Computed values

- AlB2-type MnB2 (P6/mmm, No. 191): revPBE longitudinal elastic wave velocity 8.95 km s⁻¹, shear wave velocity 5.45 km s⁻¹, Θ_D 892 K; vs lab value: Debye temperature 632 K (calorimetric, low-temperature specific heat)
- D022 TiAl3: HSE06 V/N 15.7 Å³/atom
- rutile NiF2: BLYP enthalpy of formation -1.86 eV/atom; vs lab value: formation enthalpy -667 kJ/mol (298 K)
- FeSi-type MnSi: r2SCAN+rVV10 total magnetic moment per atom 1.01 Bohr magnetons per atom; vs lab value: saturation moment per atom 0.2 μB (below Curie temperature)
- Cs2AgInCl6 double perovskite (Fm-3m), on the r2SCAN+rVV10 structure: an optimally tuned hybrid with spin-orbit coupling computed smallest direct gap 3.97 eV
- buetschliite (K2Ca(CO3)2): PBEsol enthalpy of formation -2.09 eV/atom
- NaYbP2S6 (P-1, No. 2): BLYP a-axis lattice constant 7.192 Å, lattice constant b 7.400 Å, lattice parameter c 9.781 Å, α 85.48 °, unit-cell angle β 86.15 °, interaxial angle gamma 87.39 °
- BaSm2CuO5 (Pnma): PBEsol high-frequency dielectric constant ε_∞ 7.34
- delafossite CuGaO2 (R-3m): vdW-DF-cx (remark: without LO-TO splitting) highest phonon wavenumber at q = 0 (without LO–TO splitting) 701 cm-1; vs lab value: highest zone-centre phonon 729 cm⁻¹ (rhombohedral delafossite, Raman spectroscopy)
- ilmenite MgTiO3, at the r²SCAN equilibrium geometry: CAM-B3LYP computed smallest direct gap 8.52 eV; vs lab value: band gap 3.7 eV (geikielite)
- orthorhombic PdSe2: r2SCANh V/N 23.3 Å³/atom; vs lab value: volume 21.20 Å³/atom (diffraction)
- intermetallic HfAu2 (I4/mmm, No. 139): revTPSS V/N 17.9 Å³/atom